Zn2HgTe3 (Cc, No. 9)
functional: DD-RSH-CAM with spin-orbit coupling
calculated excess of the least direct gap over the band gap by DD-RSH-CAM: 0.00 eV

BiIrO4 (C2/c), (100) surface
functional: r²SCAN
surface energy: 0.77 J/m²

MnLa3LiO7 (P2_1/m, No. 11)
functional: r²SCAN
strength of the strongest infrared line: 1397 km/mol per formula unit
strength per volume of all the infrared lines: 73.74 km/mol per Å³
share of the strongest infrared line in the strength of all: 13 %
highest vibration at Γ, without the longitudinal shift: 719 cm⁻¹

zinc blende ZnS (F-43m, No. 216), temperature: 300, mass of: S, mass: 16.0
functional: Boltzmann equation in the hybrid HSE06, with S's mass set to 16
share of the lattice thermal conductivity that is tunnelling between modes at 300 K by the Boltzmann equation in HSE06, with one element's mass changed: 0.91 %
share of the heat-carrying phonons' scattering that is by four-phonon collisions at 300 K by the Boltzmann equation in HSE06, with one element's mass changed: 17.6 %
free path beyond which half of the heat is carried at 300 K by the Boltzmann equation in HSE06, with one element's mass changed: 356.8 nm
lattice thermal conductivity along a at 300 K by the Boltzmann equation in HSE06, with one element's mass changed: 41.69 W/(m K)
lattice thermal conductivity along b at 300 K by the Boltzmann equation in HSE06, with one element's mass changed: 41.69 W/(m K)
lattice thermal conductivity along c at 300 K by the Boltzmann equation in HSE06, with one element's mass changed: 41.69 W/(m K)

VFeO4-I
functional: r²SCAN+U
free path beyond which half of the heat is carried at 300 K by the Boltzmann equation in r2SCAN+U: 40.1 nm
share of the heat-carrying phonons' scattering that is by four-phonon collisions at 300 K by the Boltzmann equation in r2SCAN+U: 14.6 %

Hf3Si (Cmcm, No. 63), (130) surface
functional: r²SCAN
surface energy: 1.89 J/m²

Ga16Pd3Y4 (P4/mmm, No. 123)
functional: PBEsol
density: 7.24 g/cm³
energy above competing phases: 5 meV/atom
states at Fermi level: 0.24 per eV per atom

NiIn4Sn4 (Cmmm)
functional: r²SCAN+rVV10
energy of formation: 0.03 eV per atom

MgTe (F-43m, No. 216)
functional: a model fitted to full electron-phonon transport (PBEsol, on bands fitted to HSE06's, with spin-orbit coupling)
peak power factor with holes: 7 μW/(cm K²)

In4RhBa (Pmma, No. 51)
functional: r²SCAN
bulk modulus: 51 GPa

CdBaS2 (Pnma, No. 62)
functional: r²SCAN+rVV10
density: 4.95 g/cm³
energy above competing phases: 13 meV/atom
cohesive energy: 4.05 eV/atom

Mg5Y4Sr (P4/mmm, No. 123)
functional: r²SCAN
volume: 29.3 Å³ per atom

Ni3Mg2O8 (C2/m, No. 12)
functional: AMSET without the carriers' screening of phonons (r²SCAN's bands fitted to HSE06's, with spin-orbit coupling)
mobility of electrons at 600 K by AMSET: 5 cm²/(V s)
Seebeck coefficient with 10¹⁹ electrons per cm³ at 600 K by AMSET: -546 μV/K
mobility of electrons at 600 K by AMSET along the second-best axis: 5 cm²/(V s)
rate at which polar phonons scatter electrons in the pure crystal at 600 K: 153.7 per ps
share of polar phonons in the pure crystal's scattering of electrons at 600 K: 91 %
conductivity with 10¹⁹ electrons per cm³ at 600 K by AMSET: 6 S/cm

Ge4TeSe3 (R3m, No. 160)
functional: r²SCAN+rVV10
bulk modulus: 37 GPa
experiment: Ge4TeSe3 (alloy, P63mc): bulk modulus = 20 GPa (synchrotron powder XRD in a diamond anvil cell)

InPd2Se3 (P-3m1, No. 164)
functional: r²SCAN+rVV10
shear modulus: 26 GPa
Young's modulus: 68 GPa

Hf6C (P-31m), (10-10) surface
functional: r²SCAN
work function: 3.26 eV

GdLiTe2 (R-3m, No. 166)
functional: r²SCAN
largest atomic moment: 7.03 μB
magnetisation: 0.00 T
lead of parallel spins over the best other order: -1 meV per magnetic atom

InScS3 (Fddd, No. 70)
functional: r²SCAN
density: 3.83 g/cm³
energy above competing phases: 56 meV/atom
cohesive energy: 4.48 eV/atom

WC-type MoN (P-6m2, No. 187)
functional: r²SCAN
spin polarisation of the current, negative for the minority spin: 0.00 %
lowest plasma frequency of any direction: 7.36 eV
highest plasma frequency of any direction: 8.67 eV
resistivity times mean free path: 5.5 10⁻¹⁶ Ω m²
resistivity times mean free path, along the best axis: 4.5 10⁻¹⁶ Ω m²
resistivity times mean free path, along the worst axis: 6.1 10⁻¹⁶ Ω m²

CoMn5 (Cmmm, No. 65)
functional: r²SCAN
shear modulus: 63 GPa
Young's modulus: 155 GPa

Sr4Ti3O10 (I4/mmm)
functional: r²SCANh
calculated least direct gap: 3.46 eV
calculated band gap with spin-orbit coupling: 3.12 eV
density: 5.10 g/cm³
energy above competing phases: -1 meV/atom
experiment: Sr4Ti3O10 (I4/mmm): band gap = 3.39 eV (film, 49.3 nm, in the basal plane, ellipsometry and reflectivity)

Be2ZnTe3 (Cc, No. 9)
functional: strained cells' stresses (r²SCAN)
longitudinal modulus, as AMSET was given it: 103 GPa

GaRe2Zr3 (P-3m1, No. 164)
functional: r²SCAN, with independent particles
film's extinction coefficient k at 365 nm: 3.63
film's refractive index n at 365 nm: 3.58

CeFe4Al8 (I4/mmm)
functional: r²SCAN
volume: 14.8 Å³ per atom